{"formula": "ordered WS0.5Se1.5", "case": "isolated sheet, +2% uniaxial strain in its plane, at right angles to a shortest lattice vector", "xc": "PBE", "remark": "doubtful", "electron affinity [eV]": 3.61}
{"formula": "NdBO3", "sg": "Pnma", "case": "at 3 GPa", "xc": "r2SCAN", "largest spin moment on one atom [μB]": 2.908}
{"formula": "GeMgNP", "sg": "P3m1", "xc": "MACE-MPA-0 (machine-learned potential)", "bulk modulus [GPa]": 101}
{"formula": "Cu (copper)", "sg": "Fm-3m", "xc": "LDA", "remark": "doubtful", "density [g/cm³]": 9.649, "experimental value": "density 8890 kg/m³, or 8.89 g/cm³ (fcc)"}
{"formula": "Ge2O6TaTi", "sg": "P4/mmm", "xc": "MACE-MPA-0 (machine-learned potential)", "volume [Å³/atom]": 12.7}
{"formula": "cubic STO", "sg": "Pm-3m", "case": "+2.4% biaxial strain in the (110) plane", "xc": "PBE", "volume [Å³/atom]": 12.7, "experimental value": "unstrained SrTiO3 (Pm-3m): volume 11.91 Å³/atom (diffraction)"}
{"formula": "As3K5Sr2", "sg": "I4/mmm", "xc": "PBE", "remark": "doubtful: the gap is so narrow that the bands may be inverted", "electron effective mass [m_e]": 0.12}
{"formula": "HfSnO4", "sg": "Pmmn", "case": "at 8 GPa", "xc": "PBE", "theoretical smallest direct gap [eV]": 2.192}